BLYP run on olivine-type Cd2GeO4 (Pnma) finished: heat of formation = -1.4 eV/atom
rev-vdW-DF2 run on BaSnS2 (P21/c) finished: heat of formation = -1.4 eV/atom
HSEsol run on BaFeSi4O10 (P4/ncc) finished: average volume per atom = 14 Å^3/atom [experiment: volume = 14.19 Å³/atom (diffraction)]
r²SCAN+D4 run on bismuthinite (Bi2S3) (remark: the highest of several in any direction) finished: longitudinal-optical (LO) phonon frequency at the Brillouin zone center = 306 1/cm
DFT-LDA run on Magnéli phase V5O9 finished: spin contribution to the V magnetic moment = 0.77 μB
optB86b-vdW run on tetragonal VTbO4 (I4_1/amd, no. 141) finished: heat of formation = -3.2 eV/atom
AM05 run on monoclinic Bi4Pb7Se13 (C2/m, no. 12) finished: length of lattice vector a = 14.078 Å, length of lattice vector b = 4.217 Å, c-axis length = 23.634 Å, ∠(a, c) = 96.68 degrees [experiment: a = 13.991, b = 4.262, c = 23.432 Å (300 K, on the paper's own axes)]
BLYP run on Li (Im-3m) finished: bulk elastic modulus = 14 GPa [experiment: bulk modulus = 12.13 GPa (cubic, 298 K)]